Simulation summary

Q: What does hybrid DFT (HSE06) give for Zr3ReAl3Si2 in P-62m, #189 (ε_[0001] = +2%, uniaxial)?
A: The computed band gap is 0.00 eV.

Q: What does TM give for anti-La2O3-type magnesium nitride (biaxial ε_∥ = +1.5%, (11-20) plane)?
A: The computed band gap is 1.62 eV.
Measurements on unstrained Mg3N2 (Ia-3) find a band gap of 2.8 eV.

Q: What does r²SCAN-L give for Ti4InPbN2 in P-6m2, #187 (biaxial ε_∥ = -1.2%, (0001) plane)?
A: The computed band gap is 0.00 eV.

Task: estimate the DFT-PBEsol result for Mn2Ir2Co2GaSi in P-4m2, #115 (biaxial ε_∥ = +1.5%, (001) plane).
Answer: computed band gap 0.00 eV